Calculated properties

## MgNiPBr (Pmm2)
GGA-PBE results
density of states N(E) averaged over approximately EF ± 0.2 eV: 0.701 states/eV per atom
average vF: 3.236 10⁵ m/s

## W₄S₅Se₃ (P3m1)
GFN1-xTB (tight binding) results
remark: doubtful
hole eff. mass (directional harmonic avg.): 1.272 m0

## NiGaZn₂ (P4/mmm), +0.5% (001) biaxial strain
GGA-PBE results
lattice parameter along the a axis: 2.754 Å
c: 7.648 Å
volumetric mass density: 7.418 g/cm^3
average nearest-neighbor distance ⟨dNN⟩: 2.585 Å
min. Ni–1NN distance: 2.529 Å
distance from nickel to the furthest atom in its first coordination sphere: 2.754 Å

## Cr3Si-type Ta₃Si
SevenNet-l3i5 (machine-learned potential) results
B0: 207 GPa

## Ca₂VTeO₆ (C2/m)
GGA-PBE results
atomic volume: 12.6 Å³/atom

## Sr2HfTiO6 (Amm2), +2.4% shear strain between [001] and [100]
GGA-PBE results
ΔE vs. the undeformed cell: 1.881 meV per atom
shear stress: 1.875 GPa

## InGaS₂ (P6̄m2), +0.75% (0001) biaxial strain
DFT-LDA results
atomic volume: 23.1 Å³/atom

## VPtSSe3 (P3m1)
rev-vdW-DF2 results
lattice parameter along the a axis: 3.599 Å
c: 10.76 Å
volumetric mass density: 7.087 g/cm^3
average nearest-neighbor distance ⟨dNN⟩: 2.481 Å

## Pt₃CdO₆ (Cmmm)
rSCAN results
formation energy: -0.87 eV atom⁻¹

## Mg2ZnO3 (P-3m1)
DFT-LDA results
electron effective mass m*: 0.30 m0

## YSeH (P6̄m2), +2.4% [112̄0] uniaxial strain
HSE06@PBE results
calculated energy gap: 2.17 eV

## sinoite (Si₂N₂O), uniaxial strain ∥ [100]: +2%, transverse dimensions constant
GGA-PBE results
hole eff. mass (directional harmonic avg.): 1.998 m0
ΔE vs. the undeformed cell: 4.557 meV per atom
tension-positive uniaxial stress: 6.297 GPa

## VMoGeSi3 (Amm2)
WC results
atomic volume: 13.5 Å³/atom

## AlPO4 (P63mc), +2.4% biaxial strain in the (0001) plane, other dimensions held
PBE+D4 results
calculated direct band gap: 5.181 eV

## TiPd2Ag (Fm-3m)
PET-OMAD-S (machine-learned potential) results
atomic volume: 15.3 Å³/atom

## hexagonal BN, +1.5% (0001) biaxial strain
r2SCAN+rVV10 results
ΔE vs. the undeformed cell: 12.99 meV per atom
direction-averaged in-plane stress σip (positive for tension): 15.74 GPa

## 1T-SnSSe, under biaxial strain of +2.4% in the (0001) plane, other dimensions fixed
PBE+D3(BJ) results
ΔE vs. the undeformed cell: 11.71 meV per atom
direction-averaged in-plane stress σip (positive for tension): 3.079 GPa

## HfZrCN (R3m)
GGA-PBEsol results
atomic volume: 12.1 Å³/atom

## PbGa2O4 (Cc), -1.5% biaxial strain in the (001) plane
GGA-PBE results
atomic volume: 15.5 Å³/atom
experiment: unstrained PbGa2O4 (P1): volume = 15.07 Å³/atom (diffraction)

## zinc-blende AlP, +1.6% (111) biaxial strain
GGA-PBEsol results
electron effective mass m*: 0.33 m0

## AuBiO2 (P4mm)
WC results
remark: doubtful: the average over energy may be far from the value at the Fermi level itself, and can even change the other way
density of states N(E) averaged over approximately EF ± 0.2 eV: 0.190 states/eV per atom

## NaCl-type ScS, +3% (111) biaxial strain
GGA-PBEsol results
density of states N(E) averaged over approximately EF ± 0.2 eV: 0.505 states/eV per atom
average vF: 7.309 10⁵ m/s
ΔE vs. the undeformed cell: 13.37 meV per atom
direction-averaged in-plane stress σip (positive for tension): 4.328 GPa

## CuGa2SiN4 (P-6m2), +1.5% biaxial strain in the (0001) plane
GGA-PBEsol results
ε⊥ (normal to the (0001) plane): -1.070 %

## TaV2MoSe6 (R3)
revTPSS results
remark: doubtful
calculated energy gap: 0.00 eV

## MgZnO₂ (P3m1), under +3% shear between [11̄00] and [112̄0]
rigid-ion Morse (force field) results
ΔE vs. the undeformed cell: 1.071 meV per atom
shear stress: 0.969 GPa

## Nb₄S₃Te₅ (Pm)
r²SCAN results
calculated energy gap: 0.00 eV

## Cd₃Co₃B₄O₁₂ (R3)
PBE+U results
lattice parameter along the a axis: 8.514 Å
c: 12.89 Å

## Sb2Co2Ga2O9 (Pbam)
r²SCAN results
magnetic moment per atom: 0.00 μ_B/atom

## rutile (TiO₂), +0.75% (001) biaxial strain
GGA-PBEsol results
ε⊥ (normal to the (001) plane): -0.475 %

## HgS (P6₃mc)
GGA-PBEsol results
lattice parameter along the a axis: 4.162 Å
c: 33.97 Å
volumetric mass density: 7.583 g/cm^3
average nearest-neighbor distance ⟨dNN⟩: 2.548 Å
min. Hg–1NN distance: 2.547 Å
distance from mercury to the furthest atom in its first coordination sphere: 2.551 Å
experiment: HgS (phase not stated): density = 8.1 g/cm³ (given as specific gravity)

## Hg₇S₂Se₅ (R3m)
rev-vdW-DF2 results
formation energy: -0.16 eV atom⁻¹

## Sc₂Ti₂O₇ (C2/m), +1.5% [100] uniaxial strain
AM05 results
calculated energy gap: 3.76 eV